Task: estimate the DFT-LDA result for TiSSe [P3m1].
Answer: average DOS within approximately ±0.4 eV of the Fermi level 0.294 states/eV per atom

Q: What does HSE give for a neutral O monovacancy (site 3 of 6) in Zn5MgO6 [Cm] (36-atom host supercell)?
A: The calculated max. energy gap near E_F is 2.877 eV and the calculated HOMO-LUMO gap is 2.877 eV.

Task: estimate the MACE-MPA-0 (machine-learned potential) result for NbTiN2 [P-6m2].
Answer: lowest ω_opt(Γ) (< 0 if imaginary) 203.6 1/cm

Task: estimate the DFT-LDA result for β-quartz GeO2 [P6222].
Answer: conduction-band effective mass 0.39 m0

Task: estimate the SCAN result for SnGe2SiO8 [Pmmn].
Answer: conduction-band effective mass 0.28 m0

Q: What does PBE+D3(BJ) give for Bi substituting for Te in W2Se3Te [P3m1] (1 in 4) (remark: doubtful: the moment doesn't fit the electron count, so bands are partly filled on this k-mesh)?
A: The net magnetic moment of the simulation cell (spin only) is 0.698 μ_B and the largest local spin magnetic moment μ_spin is 0.088 μ_B.

Task: estimate the GGA-PBE result for AlMg(001) [P2/m] (7.6 Å thick layer) (remark: doubtful).
Answer: average DOS within approximately ±0.2 eV of the Fermi level 0.432 states/eV per atom

Task: estimate the GGA-PBE result for an isolated sheet of rhombohedral GeSe (1 monolayer) (remark: doubtful).
Answer: VBM depth below vacuum 6.05 eV
In the lab, GeSe (orthorhombic (GeS-type, Pnma)) shows an ionisation energy of 5.47 eV (photoemission).